Computed values

- cubic Bi4Na3 (space group I-43d, No. 220): r²SCAN+rVV10 formation energy per atom -0.1 eV per atom
- hexagonal YTlSe2 (space group P6_3/mmc, No. 194): r²SCAN+rVV10 mass density 6.48 g/cm3, E_coh 4.59 eV per atom; vs measured: YTlSe2 (monoclinic): density 6.34 g/cm³ (X-ray)
- tetragonal Lu4SeS4 (space group I4/m, No. 87): r2SCAN mass density 7.63 g/cm3, energy relative to competing phases 13 meV/atom, E_coh 5.72 eV per atom, DOS at the Fermi level 0.28 per eV per atom
- 3R-TaS2 (space group R3m, No. 160): r²SCAN+rVV10 average volume per atom 20 Å³ per atom; vs measured: TaS2 (Fmm2): volume 35.06 Å³/atom (diffraction)
- triclinic Te3O7 (space group P-1, No. 2): r²SCAN, of the electrons alone refractive index anisotropy (Δn) 0.489, optical index n 2.194
- BaPbZr2O6 (space group R3): HSE06 theoretical bandgap energy 4.9 eV
- tetragonal MnNaP (space group P4/nmm, No. 129): r²SCAN+rVV10 hole effective mass in the heaviest direction 19.65 m0, VB1–VB2 splitting at the VBM 0.00 eV, minimum energy separation to the next conduction band for states near the CBM 0.00 eV, minimum splitting between the top two valence bands near the VBM 0.00 eV
- cubic Co2LiSi (space group Fm-3m, No. 225): r2SCAN electrical resistivity of a square nanowire 8 nm wide at 300 K (r2SCAN) 13.0 uOhm cm
- orthorhombic Ti2ScN2 (space group Immm, No. 71): r2SCAN average volume per atom 12 Å³ per atom
- hexagonal V5SiB4P2 (space group P-6m2, No. 187): a learned potential, on a structure that the potential relaxed and DFT didn't MLIP-relaxed volume (no DFT relaxation) 10.48 Å³ per atom, energy of formation ΔEf from a machine-learned interatomic potential at the geometry optimized with that potential rather than DFT -0.709 eV per atom, ML-potential decomposition energy (negative if stable, structure relaxed by the potential and not by DFT) 49 meV/atom
- CsMnCrBr6 (space group R3): r²SCAN+U+rVV10 minimum splitting between the top two valence bands near the VBM 0.00 eV, mh* along the lightest direction 1.78 m0, hole effective mass in the heaviest direction 2.51 m0, VB1–VB2 splitting at the VBM 0.03 eV
- TcO3 (space group P4/nmm): r2SCAN average volume per atom 13 Å³ per atom
- triclinic CaGe2O5: r2SCAN hole effective mass in the heaviest direction 7.60 m0, VB1–VB2 splitting at the VBM 0.36 eV, minimum energy separation to the next conduction band for states near the CBM 2.43 eV, minimum splitting between the top two valence bands near the VBM 0.17 eV
- monoclinic Li3NaS2 (space group P2_1/m, No. 11): r²SCAN+rVV10 average volume per atom 16 Å³ per atom
- monoclinic AuCsSe2 (space group C2/c, No. 15): HSE06 theoretical lowest direct bandgap 1.72 eV
- orthorhombic LaBN (space group Cmcm, No. 63): r2SCAN mass density 6.33 g/cm3, energy relative to competing phases 65 meV/atom, E_coh 6.19 eV per atom, DOS at the Fermi level 0.27 per eV per atom